Computed values

[DSH] NaCl-type BaO, -2.4% biaxial strain in the (001) plane: computed smallest direct gap = 4.499 eV; vs measured: unstrained BaO (NaCl type, Fm-3m): smallest direct gap = 3.98 eV (single crystal, 2 K, direct gap at X point)
[HSE06] tetragonal Ag2HgSiS4 (I-42m): computed smallest direct gap = 1.695 eV
[B3PW91] CdTlN3O6 (R3): computed smallest direct gap = 4.154 eV
[SCAN] NaSrAs (F-43m), on the lattice of NaSrP: computed smallest direct gap = 2.115 eV
[HSE06] rhombohedral ZnInAsSe (R3m), +1% biaxial strain in the (0001) plane: computed smallest direct gap = 0.969 eV, energy relative to the unstrained cell = 1.745 meV/atom, mean in-plane stress, positive in tension = 1.191 GPa
[r2SCAN] LiO (P42/mnm), at 3 GPa: computed smallest direct gap = 4.269 eV; vs measured: LiO (P63/mmc) at ambient pressure: optical gap = 3.0 eV (powder, 295 K, UV/Vis diffuse reflectance)
[TASK] rhombohedral MgAl2TiO6 (R3), -3.6% uniaxial strain along [0001]: computed smallest direct gap = 4.301 eV
[r2SCAN] CaSnN2 (P4/nmm): computed smallest direct gap = 1.570 eV; vs measured: CaSnN2 (R-3m): band gap = 2.3 eV (UV-vis diffuse reflectance)
[PBEsol0+SOC] tetragonal ordered In0.8Ga0.2As (I-4), on the lattice of In4GaP5: computed smallest direct gap = 1.722 eV; vs measured: In0.8Ga0.2As (alloy, F-43m): band gap = 0.51 eV (film, 300 K, direct; epitaxial single crystal on (100) GaAs, n = 1e17-1e18 cm-3, electroreflectance)
[HSE06] MgSe (R3m), +0.8% uniaxial strain along [1-100]: computed smallest direct gap = 3.625 eV; vs measured: unstrained MgSe (zinc blende, F-43m): band gap = 4.05 eV (300 K)
[LDA] Zn5S4Te (P3m1) (remark: doubtful: the gap is so narrow that the bands may be crossed or inverted): computed smallest direct gap = 0.042 eV
[DD-PBE0] monoclinic Ba2SiGeO6 (P21): computed smallest direct gap = 7.472 eV